| Compound | Space group | Case | Functional | Mean atomic volume [Å3/atom] | measured |
|---|---|---|---|---|---|
| KSn2I5 | No. 140 | - | r²SCAN+rVV10 | 38 | - |
| BaBeSiO4 | No. 198 | - | r2SCAN | 14 | - |
| Cd2ZrSnO6 | No. 146 | - | r2SCAN | 13 | - |
| MoRhB | No. 62 | - | r2SCAN | 12 | - |
| Na2SiSe3 | No. 2 | - | r2SCAN | 30 | - |
| Ta3Si | I-4 | - | r2SCAN | 17 | - |
| Mo2O5 | C2/c | - | r²SCAN+U | 15 | - |
| Ba3AsI3 | No. 11 | - | r²SCAN+rVV10 | 46 | - |
| Ni3SiC | No. 221 | - | r2SCAN | 10 | - |
| Mg10Ge2Sb2Te3 | No. 5 | - | PBE | 29 | - |
| Cs2GeI4Cl2 | I4/mmm | - | r²SCAN+rVV10 | 38 | - |
| KPd3Pb2 | No. 191 | - | r2SCAN | 23 | - |
| MoSBr | No. 216 | - | r2SCAN | 21 | - |
| LiWN2 | No. 194 | spin polarization neglected | r2SCAN | 10 | - |
| SrHgGa | P63/mmc | - | r2SCAN | 27 | - |
| CaBiO3 | No. 62 | - | r2SCAN | 14 | - |
| MnFeNi2 | No. 225 | - | r2SCAN | 12 | - |
| IrSe2Br | No. 62 | - | r²SCAN+D4 | 21 | - |
| TiMnCo | No. 74 | - | r2SCAN | 14 | - |
| IrBi2 | No. 60 | - | r2SCAN | 26 | - |
| BePdF6 | No. 2 | - | r2SCAN | 12 | - |
| Na3Bi2O2F5 | No. 139 | - | r2SCAN | 14 | - |
| Cs2KGaF6 | Fm-3m | - | r²SCAN+rVV10 | 18 | - |
| Ba3Tm4O9 | No. 155 | - | PBE | 17 | Ba3Tm4O9 (R3): volume 16.51 Å³/atom (diffraction) |